Calculated properties

Q: What does r2SCAN+U give for Ti2VO7P (space group P1)?
A: The pressure coefficient of the band gap dE_g/dP is -7.2 meV/GPa, the calculated change in band gap per unit volumetric strain is 0.93 eV, the calculated change in the smallest direct energy gap per unit volumetric strain is 0.98 eV, the normalized volume derivative of the magnetic moment, (V/M)(dM/dV) is 0.10 and the inverse volume compressibility is 130 GPa.

Q: What does r2SCAN+rVV10 give for C11H10O5 (space group P21)?
A: The pressure coefficient of the band gap dE_g/dP is -62.8 meV/GPa, the calculated change in band gap per unit volumetric strain is 0.97 eV, the calculated change in the smallest direct energy gap per unit volumetric strain is 0.90 eV and the inverse volume compressibility is 15.5 GPa.

Task: estimate the r²SCAN result for BaYAgF6 (space group P-31c).
Answer: pressure coefficient of the band gap dE_g/dP -19.3 meV/GPa, calculated change in band gap per unit volumetric strain 0.88 eV, calculated change in the smallest direct energy gap per unit volumetric strain 0.88 eV and inverse volume compressibility 45.5 GPa

Q: What does r²SCAN give for the zinc palladium oxide Zn2PdO4 (space group Imma)?
A: The pressure coefficient of the band gap dE_g/dP is -0.9 meV/GPa, the calculated change in band gap per unit volumetric strain is 0.16 eV, the calculated change in the smallest direct energy gap per unit volumetric strain is 0.06 eV and the inverse volume compressibility is 168 GPa.

Experimentally, Y2SiO5 (C2/c) has a bulk modulus of 108 GPa (polycrystal, impulse excitation).
Task: estimate the r²SCAN result for X2-Y2SiO5.
Answer: pressure coefficient of the band gap dE_g/dP 55.5 meV/GPa, calculated change in band gap per unit volumetric strain -5.36 eV, calculated change in the smallest direct energy gap per unit volumetric strain -5.46 eV and inverse volume compressibility 96.5 GPa

Task: estimate the r2SCAN+rVV10 result for the calcium bismuth oxide CaBi2O4 (space group C2/m).
Answer: pressure coefficient of the band gap dE_g/dP -15.9 meV/GPa, calculated change in band gap per unit volumetric strain 0.82 eV and inverse volume compressibility 51.4 GPa

Q: What does r2SCAN+rVV10 give for the calcium zirconium selenide Ca6ZrSe8 (space group Fm-3m)?
A: The pressure coefficient of the band gap dE_g/dP is -45.2 meV/GPa, the calculated change in band gap per unit volumetric strain is 2.16 eV, the calculated change in the smallest direct energy gap per unit volumetric strain is 2.16 eV and the inverse volume compressibility is 47.7 GPa.

Task: estimate the r²SCAN result for the barium copper magnesium fluoride Ba2Cu3MgF14 (space group P-1).
Answer: pressure coefficient of the band gap dE_g/dP -11.7 meV/GPa, calculated change in band gap per unit volumetric strain 0.78 eV, calculated change in the smallest direct energy gap per unit volumetric strain 0.78 eV, normalized volume derivative of the magnetic moment, (V/M)(dM/dV) 0.02 and inverse volume compressibility 66.4 GPa